DFT results

HSEsol predicts that FeCu7 [I4/mmm] (same cell size and shape as FePd7) has a density of states within about 0.2 eV of the Fermi energy of 0.221 states/eV per atom, a spin polarization P close to the Fermi level of 3.42 % and a largest on-site spin moment of 3.626 μ_B.

PBEsol gives Mg5Ag6Ga [Immm] an incompressibility of 76 GPa.

PBEsol+DMFT predicts that MgNiC2O6 [R-3] has a long-time d-shell moment in the paramagnet (maximum over sites) of 1.874 μ_B and a maximum equal-time d-shell moment of 1.907 μ_B.

r2SCAN gives Lu6TeO12 [R-3] a stiffness matrix element C13 of 95.24 GPa, a stiffness matrix element C33 of 290.7 GPa, a stiffness matrix element C44 of 89.46 GPa, a Poisson's ratio (Voigt–Reuss–Hill average) of 0.285, a polycrystalline longitudinal sound velocity of 5.345 km/s and a polycrystalline transverse sound velocity of 2.930 km/s.

r²SCAN+rVV10 predicts that C10H8Br2F2N2Pd [P-1] (pressurized to 0.5 GPa) has an a of 6.647 Å, a unit cell dimension b of 7.228 Å, a c-axis length of 7.317 Å, a density ρ of 2.651 g/cm³, an average nearest-neighbor distance of 1.290 Å and an average distance from the Pd site to its 2 nearest neighbors of 2.016 Å.

HSE06 gives Cs2MgSi [Cmcm] a mean atomic volume of 42.5 Å³/atom.

MGGAC predicts that moganite (SiO2) [C2/c] (+3% uniaxial strain along [100], other dimensions held) (remark: doubtful) has a direction-averaged hole mass m_h (harmonic mean) of 3.602 m_0.

vdW-DF2 predicts that C22H18B2 [P2_1/c] has a calculated smallest valence-to-conduction band gap at the same k-point of 2.292 eV.

GFN1-xTB (tight binding) gives W3MoS8 [Imm2] (biaxially strained by -3% in the (010) plane) (remark: doubtful: it relaxed to a cell whose proportions differ from the given one's by over 8%) a direction-averaged hole mass m_h (harmonic mean) of 0.982 m_0, a strain energy E_s of 23.04 meV per atom and a half-trace of the in-plane stress tensor (compression negative) of -7.577 GPa.

Experiment gives Zn2TiO4 (Fd-3m) a formation enthalpy of -1650 kJ/mol (298 K, experimental value quoted from Kubaschewski's tables). LDA predicts that Zn2TiO4 [I4/mmm] (remark: doubtful: it includes the strain energy of another functional's geometry) has a ΔE_f of -1.99 eV atom⁻¹.

MACE-MPA-0 (machine-learned potential) gives Zr5Sb [Cmmm] (remark: doubtful: it relaxed to a cell whose proportions differ from the given one's by over 8%) a Voigt–Reuss–Hill shear modulus of 25.30 GPa, a Young's modulus (Voigt–Reuss–Hill average) of 68.66 GPa, a Poisson's ratio (Voigt–Reuss–Hill average) of 0.357, a polycrystalline longitudinal sound velocity of 4.001 km/s, a polycrystalline transverse sound velocity of 1.887 km/s and a Θ_D (elastic) of 223.9 K.

EAM (force field) predicts that Ti3TaCo4Cu4 [Pmm2] has a lowest optical phonon frequency at Γ (imaginary shown as negative) of 73.30 1/cm.